Crystal, Space group, System, Functional, Remark, Result, measured
Pd4SiGe3, Pm, -, PBE, -, N(E) within ~0.2 eV of E_F 0.279 states/eV per atom, -
manganese indium boride Mn2InB2, Cmmm, lattice fixed to that of Mn2AlB2, PBEsol, -, calculated energy gap 0.0 eV, -
intermetallic CoAl3, P4/mmm, (001) in-plane biaxial strain of +2.4%, LDA, -, average volume per atom 14 A^3/atom, -
CsGeCl3, Pm-3m, lattice fixed to that of CsGeBr3, GW (G0W0 from LDA), -, calculated minimum direct band gap 2.629 eV, -
H2CdTiO4, Pm, -, MACE-MPA-0 (machine-learned potential), -, B_0 93 GPa, -
Na2BiSbTe4, C2/m, -, PET-OMat-S (machine-learned potential), without LO-TO splitting, highest Γ-point phonon frequency 146 cm^-1, -
hafnium niobium boride HfNbB4, P6/mmm, -, WC, -, N(E) within ~0.2 eV of E_F 0.226 states/eV per atom, -
molybdenum iron cobalt boride Mo4FeCoB4, P4/m, "+2% (110) biaxial strain, out-of-plane dimension fixed", PBE, -, calculated energy gap 0.0 eV, -
tin silicide SnSi2, I4/mmm, -, r²SCAN, -, N(E) within ~0.2 eV of E_F 0.453 states/eV per atom; Fermi-surface average of v_F 12.62 10⁵ m/s; relative energy E_rel (reference: P-3m1 structure) 362.2 meV atom⁻¹, -
Na6S5O, P31m, (0001) in-plane biaxial strain of +2.4%, PBEsol, -, cell parameter a 7.609 Å; lattice constant c 5.193 Å; ρ_calc 2.004 g/cm^3; average nearest-neighbor distance 2.281 Å, -
γ-ZrH, -, -, LDA, -, average volume per atom 12 A^3/atom, volume 13.01 Å³/atom (diffraction)
intermetallic TiCoCuAl, Pmmm, -, PBE, -, average volume per atom 13 A^3/atom, -
Nb4As3P, C2, (010) in-plane biaxial strain of -0.8%, PET-MAD-S 1.6+D3(BJ) (machine-learned potential), -, average volume per atom 17 A^3/atom, -
Ti4Ta3VC8, C2/m, +2.4% uniaxial strain along [001], PET-OMAD-S (machine-learned potential), -, average volume per atom 10 A^3/atom, -
titanium oxide TiO2, P3121, (0001) in-plane biaxial strain of +1%, GFN1-xTB (tight binding), -, total energy per atom referenced to zero strain 0.628 meV atom⁻¹; mean in-plane stress (negative in compression) 0.587 GPa, -
barium lead titanium oxide BaPbTi2O6, I4mm, (001) in-plane biaxial strain of +1.6%, PBEsol, doubtful, m_e* 0.67 m0, -
In3PAs2, Pmm2, (001) in-plane biaxial strain of -2%, r²SCAN, without LO-TO splitting, highest Γ-point phonon frequency 328 cm^-1, -
W4SSe7, Cm, under uniaxial strain of +1.5% in the [100] direction, LDA, -, total energy per atom referenced to zero strain 0.874 meV atom⁻¹; σ_uniaxial (tensile > 0) 0.884 GPa, -
Cd2Zn3S3Se2, R3m, -, HSEsol, -, calculated minimum direct band gap 2.186 eV, -
Co3PtGeSi3, Pm, -, PBEsol, doubtful, N(E) within ~0.2 eV of E_F 0.333 states/eV per atom, -
intermetallic Fe2Ni5, C2/m, (001) in-plane biaxial strain of +4.5%, PBEsol, -, longest Ni bond length in the first coordination shell 2.627 Å; (001) out-of-plane strain -4.713 %, -
barium scandium niobium oxide Ba2ScNbO6, P4/mmm, -, r²SCAN, -, cell parameter a 4.116 Å; lattice constant c 8.305 Å; ρ_calc 6.002 g/cm^3; average nearest-neighbor distance 2.173 Å; shortest center-to-vertex distance in the Sc coordination polyhedron 2.058 Å; longest Sc bond length in the first coordination shell 2.214 Å, -
tantalum niobium nitride TaNbN2, Imm2, -, SevenNet-l3i5 (machine-learned potential), without LO-TO splitting, highest Γ-point phonon frequency 484 cm^-1, -
lead fluoride PbF4, I4/mmm, -, PET-MAD-S 1.6+D3(BJ) (machine-learned potential), -, average volume per atom 15 A^3/atom, volume 14.48 Å³/atom (diffraction)